Computed values

Q: What does r2SCAN fit to orders give for hexagonal Fe2Ni3TeO9 (space group #185) (transition: Curie)?
A: The mean-field TC from exchange constants fitted to the energies of magnetic configurations is 387 K, the Weiss constant from a fit to ordered spin states is -330 K, the magnon bandwidth W from a fit to the energies of magnetic configurations is 106 meV and the Dsw (energy-mapping method) is 366 meV Å².

Experimentally, Ba2NiWO6 (Fm-3m) has a volume of 13.12 Å³/atom (diffraction).
Q: What does DFT (PBE) give for double perovskite barium nickel tungstate?
A: The volume per atom is 13.4 A^3/atom.

Q: What does r2SCAN+U give for monoclinic CrAlF5 (space group #12)?
A: The magnetic moment per atom is 0.57 Bohr magnetons per atom.

Q: What does r2SCAN+U give for Cd2VO3(PO4) (space group P21/m)?
A: The formation energy is -2.17 eV atom⁻¹.

Task: estimate the derived from a Pourbaix diagram (r2SCAN+U, with tabulated energies of ions and oxides) result for LaCoO3 (space group R-3c).
Answer: highest energy above the Pourbaix hull per Co atom at pH 14 for potentials from 0.6 to 1.5 V 0.68 eV

Q: What does r2SCAN+rVV10 give for NaH2AsO4 (space group Cc)?
A: The magnetic moment per atom is 0.00 Bohr magnetons per atom.

Task: estimate the r2SCAN meta-GGA result for cubic W7Sc (space group #229).
Answer: volume per atom 16.2 A^3/atom

Q: What does r2SCAN meta-GGA give for VO (space group Cmcm)?
A: The calculated smallest valence-to-conduction band separation at the same k-point is 1.40 eV.

Q: What does r2SCAN+D4 give for monoclinic C2N4TeS (space group #11)?
A: The calculated energy gap is 1.03 eV.

Task: estimate the r2SCAN meta-GGA result for tetragonal CoRe4B (space group #97).
Answer: volume per atom 12.3 A^3/atom

Task: estimate the r2SCAN meta-GGA result for ScBeSi (space group P-6m2).
Answer: calculated density 3.01 g/cc, ΔE vs. competing phases -22 meV atom⁻¹, cohesive energy Ec 4.79 eV atom⁻¹ and density of states at the Fermi energy 0.37 per eV per atom

Q: What does HSE06 hybrid DFT give for double perovskite TaLuCa2O6?
A: The calculated smallest valence-to-conduction band separation at the same k-point is 5.68 eV.

Task: estimate the r2SCAN meta-GGA result for monoclinic CuGaO5P (space group #12).
Answer: largest atom-resolved magnetic moment 0.68 μB, magnetization 0.00 T and energetic preference for ferromagnetism over the lowest-lying alternative ordering -3 meV per magnetic atom

Task: estimate the DFT (PBE) result for Rb3(CO3)F (space group R-3c).
Answer: calculated density 3.48 g/cc, ΔE vs. competing phases 9 meV atom⁻¹ and cohesive energy Ec 4.55 eV atom⁻¹

Task: estimate the DFT (PBE) result for monoclinic Cr2NaO4 (space group #12).
Answer: ΔE vs. competing phases 37 meV atom⁻¹, cohesive energy Ec 5.04 eV atom⁻¹ and density of states at the Fermi energy 0.38 per eV per atom

Q: What does DFT (PBE) give for tetragonal TlKTe2 (space group #140)?
A: The formation energy is -0.52 eV atom⁻¹.

Q: What does PBEsol, harmonic give for tetragonal Au2RbCsI6 (space group #119) (element: Rb)?
A: The lowest Γ-point optical phonon frequency (PBEsol, negative if imaginary) is 16 cm-1, the ω_max(Γ) (PBEsol, no NAC) is 190 cm-1, the lowest cell-doubling zone-boundary phonon frequency from PBEsol (imaginary frequencies given as negative) is 13 cm-1, the PBEsol frequency of the most unstable phonon mode (negative, or 0 if no mode is unstable) is 0 cm-1, the PBEsol highest phonon frequency ω_max is 190 cm-1 and the average phonon wavenumber in GGA-PBEsol is 62 cm-1.

Q: What does r2SCAN+rVV10 give for rhombohedral InCsI2 (space group #166)?
A: The magnetic moment per atom is 0.00 Bohr magnetons per atom.

Task: estimate the r2SCAN+rVV10 result for CaBi3O4Br3 (space group I4mm).
Answer: volume per atom 19.9 A^3/atom

Task: estimate the DFT (PBE) result for monoclinic ULaSi2Te6 (space group #13).
Answer: largest atom-resolved magnetic moment 2.53 μB, magnetization 0.00 T, absolute DOS spin polarization at EF 0.0 % and energetic preference for ferromagnetism over the lowest-lying alternative ordering -2 meV per magnetic atom

Task: estimate the r2SCAN meta-GGA result for Sc3MgFe2Si4 (space group Cm).
Answer: volume per atom 16.4 A^3/atom

Task: estimate the r2SCAN meta-GGA result for CuAu3S2 (space group C2/m).
Answer: magnetic moment per atom 0.00 Bohr magnetons per atom

Task: estimate the r2SCAN meta-GGA result for KGe2N3 (space group Cmc21).
Answer: magnetic moment per atom 0.00 Bohr magnetons per atom

Q: What does r2SCAN meta-GGA give for monoclinic Ga3NiZr2 (space group #8)?
A: The magnetic moment per atom is 0.00 Bohr magnetons per atom.

Q: What does r2SCAN meta-GGA give for tetragonal ReAgKCl6 (space group #131)?
A: The largest atom-resolved magnetic moment is 1.81 μB, the magnetization is 0.00 T and the energetic preference for ferromagnetism over the lowest-lying alternative ordering is -10 meV per magnetic atom.

Q: What does r2SCAN meta-GGA give for tetragonal Os6TaHfB (space group #123)?
A: The magnetic moment per atom is 0.00 Bohr magnetons per atom.

Q: What does r2SCAN+rVV10 give for monoclinic ZrScTlS6 (space group #12)?
A: The formation energy is -1.32 eV atom⁻¹.

Task: estimate the r2SCAN meta-GGA result for tetragonal Fe3Ca5O10 (space group #123).
Answer: formation energy -2.52 eV atom⁻¹

Task: estimate the r2SCAN meta-GGA result for trigonal GdLa2N3 (space group #164).
Answer: bulk modulus B0 139 GPa

When CsTlCl3 (perovskite) is measured, the optical gap is 2.5 eV (approximate value).
Task: estimate the HSEsol result for cubic cesium thallium trichloride (space group #225).
Answer: calculated smallest valence-to-conduction band separation at the same k-point 2.47 eV, calculated energy gap including spin-orbit interaction 1.70 eV, calculated density 4.36 g/cc and ΔE vs. competing phases 7 meV atom⁻¹

Task: estimate the r2SCAN+U result for trigonal MoFe15O24 (space group #156).
Answer: formation energy -1.67 eV atom⁻¹

Task: estimate the LAK result for trigonal CaSr2P2 (space group #164).
Answer: formation energy -1.25 eV atom⁻¹